Simulation summary

| Compound | Space group | System | Theory | Remark | Result | expt. |
|---|---|---|---|---|---|---|
| B2 CaCd | Pm-3m | - | DFT-PBEsol | - | mean atomic volume 26.9 A^3/atom | - |
| ordered Sn0.25Si0.75 | R3m | -3% strain applied along the [0001] axis | CHGNet 0.3.0 (machine-learned potential) | without LO-TO splitting | highest-frequency Γ mode without LO–TO splitting 377 cm⁻¹ | - |
| Pt4S3Se4Te | Cm | - | r²SCAN+D3(BJ) | - | mean atomic volume 20.8 A^3/atom | - |
| Pb4SnSe5 | I4/mmm | +1% biaxial strain in the (001) plane | PET-OMAD-S (machine-learned potential) | - | strain energy 2.278 meV atom⁻¹; ⟨σ∥⟩ (tension positive) 1.266 GPa | - |
| Ni3Fe | R-3m | - | LAK | - | magnetization M 1.25 μB per atom | Fe0.25Ni0.75 (Pm-3m): saturation moment per atom 1.22 μB (single crystal, 300 K, atomically ordered, volume magnetization) |
| Mn6AlGaC2 | Fm-3m | +0.8% uniaxial strain along [111] | DFT-PBE | - | spin polarization near the Fermi level -38.67 %; largest local spin magnetic moment μ_spin 1.347 μ_B; strain energy 0.563 meV atom⁻¹; uniaxial stress (+ tensile, − compressive) 2.080 GPa | - |
| TiSiC2 | R3m | - | optB88-vdW | - | electron effective mass m* 0.79 m_e | - |
| gallium monotelluride | F-43m | - | rev-vdW-DF2 | - | mean atomic volume 35.5 A^3/atom | GaTe (C2/m): volume 29.94 Å³/atom (diffraction) |
| Al2SeS | R3m | - | DFT (LDA) | - | mean atomic volume 22.4 A^3/atom | - |
| Pd2Te2SeS | P3m1 | 50% unlike-species pairs, P3m1 ordering | PBE+D3(BJ) | - | a-axis lattice constant 3.860 Å; lattice parameter c 9.549 Å; density 7.803 g/cc; average distance from each atom to its closest neighbor 2.577 Å | - |
| Ga3Al3As5Sb | Cm | +2% biaxial strain in the (001) plane, other dimensions held | DFT-PBE | doubtful: the gap is so narrow that the bands may be inverted | harmonic average of the effective mass of holes over crystal directions 0.075 m_e | - |
| GeSi4C5 | P3m1 | on the lattice of HfSi4C5 | HSE06@PBE | - | calculated band gap Eg 2.51 eV | - |